DFT results

crystal  symmetry  case  method  result  measured
cubic HgNaSb  F$\bar{4}$3m  -  r2SCAN+rVV10  net magnetic moment 0.0 μB/atom  -
tetragonal Co$_2$IrSb  I$\bar{4}$m2  -  r2SCAN  volume 14 Å³/atom  -
orthorhombic Al$_2$BeN$_4$Sn  Pmn2$_1$  -  r2SCAN+rVV10  formation energy -1.1 eV/atom  -
cubic Ca$_3$Fe$_4$LaSn$_{12}$  Pm$\bar{3}$n  -  r2SCAN  volume 23 Å³/atom  -
tetragonal Al$_4$FeZr  P4/mmm  without spin polarization  r2SCAN  volume 15 Å³/atom  -
tetragonal Fe$_3$Pd$_4$W  I4/mmm  -  r2SCAN  self-consistent anisotropy field in r2SCAN -3.3 T; self-consistent magnetic hardness κ in r2SCAN 0.00; self-consistent bound on the energy product in r2SCAN 0 kJ/m³; magnetisation μ0M in r2SCAN 0.83 T  -
LiPN2  I-42d  -  diffusion Monte Carlo on cohesion (with LDA's fixed nodes, against r2SCAN+rVV10)  correction by diffusion Monte Carlo to the cohesive energy -0.07 eV per atom  -
monoclinic Mg$_3$S$_5$Sr$_2$  C2/m  -  PET-MAD, harmonic, on a structure that the potential relaxed and DFT didn't  lowest optical phonon at Γ (negative if imaginary) by a learned potential 88 cm⁻¹; highest phonon at Γ without the LO shift by a learned potential 379 cm⁻¹; lowest phonon among the waves that double the cell (negative if imaginary) by a learned potential 53 cm⁻¹; most imaginary phonon (negative, or 0 if there is none) by a learned potential 0 cm⁻¹; top of the phonon spectrum by a learned potential 407 cm⁻¹; mean phonon frequency by a learned potential 199 cm⁻¹  -
Hf4Mo4N3  P4/mmm  -  r2SCAN  net magnetic moment 0.0 μB/atom  -
orthorhombic Mn$_2$Pd$_3$S$_6$  Pmma  -  r2SCAN  largest atomic moment 3.85 μB; magnetisation 0.40 T; size of the spin polarisation at Fermi level 100 %; lead of parallel spins over the best other order 129 meV per magnetic atom  -
tetragonal As$_2$BaTi  P4/nmm  compare: mixture  BEEF-vdW against the same mixture relaxed again  energy in BEEF-vdW above the mixture of its competing phases -1 meV per atom  -
tetragonal FeGa$_2$  P4/mmm  -  r2SCAN  volume 15 Å³/atom  -
Zr2SiN4  Cmce  -  r2SCAN  theoretical band gap 2.0 eV  -
monoclinic F$_{36}$Fe$_5$RbTi$_5$  P2/m  -  r2SCAN+U  density 2.28 g/cm³; energy above competing phases 29 meV/atom  -
rock-salt scandium antimonide  -  -  PBEsol  bulk modulus 73 GPa  bulk modulus = 58 GPa
monoclinic FO$_4$Sn$_2$V  P2$_1$/c  -  r2SCAN+rVV10  density 5.78 g/cm³; energy above competing phases 34 meV/atom; cohesive energy 5.21 eV/atom  -
tetragonal MgMn$_2$Sn$_2$Zn  P4mm  -  r2SCAN  formation energy -0.1 eV/atom  -
monoclinic C$_5$NbTi$_5$  C2/m  -  r2SCAN+DMFT at 600 K with a fixed double counting  magnetic ions' share of the states at the poorer edge of the gap by DMFT, taken as 0 if there is no gap or a wide band sets it 0.00 %  -
tetragonal Fe$_3$GaIr$_4$  P4/mmm  -  r2SCAN  density 15.44 g/cm³; energy above competing phases 6 meV/atom; cohesive energy 5.94 eV/atom; states at Fermi level 0.26 per eV per atom  -
low-temperature orthorhombic La$_2$NiO$_4$  -  -  r2SCAN+U  net magnetic moment 0.0 μB/atom  -
tetragonal FeLa$_2$N$_3$PTi  P4/nmm  -  r2SCAN  formation energy -1.5 eV/atom  -
LaZrO2  P2/c  -  r2SCAN  net magnetic moment 0.0 μB/atom  -
monoclinic CoNi$_2$P  C2  -  r2SCAN+rVV10  formation energy -0.4 eV/atom  -
trigonal GeO$_6$SiZr(0001) surface  P312  -  r2SCAN  surface energy 1.7 J/m2  -
CsPbBi  Pnma  -  mBJ  theoretical band gap in mBJ 1.27 eV  -
Tl2PbIn2Te3  I4cm  -  r2SCAN+rVV10  density 8.10 g/cm³; energy above competing phases 35 meV/atom; cohesive energy 2.91 eV/atom; states at Fermi level 0.01 per eV per atom  -
monoclinic Cu$_2$O(SO$_4$) (copper oxysulfate)  C2/c  -  HSE06  volume 11 Å³/atom  Cu2O(SO4) (C2/m): volume = 11.94 Å³/atom (diffraction)
orthorhombic Mg$_3$O$_5$Sr$_2$  Immm  -  r2SCAN  theoretical least direct gap 3.71 eV  -
tetragonal SiTi$_2$Zn$_3$  P4/mmm  -  r2SCAN  volume 15 Å³/atom  -
tetragonal HfLi$_2$MgO$_4$  I$\bar{4}$m2  -  HSE06  theoretical least direct gap 5.45 eV; theoretical band gap with spin-orbit coupling 5.25 eV  -
tetragonal C$_2$FeNiTb$_2$  P4$_2$/mnm  -  r2SCAN  volume 16 Å³/atom  -
tetragonal CuO (cupric oxide)  P4$_2$/mmc  -  r2SCAN  net magnetic moment 0.0 μB/atom  -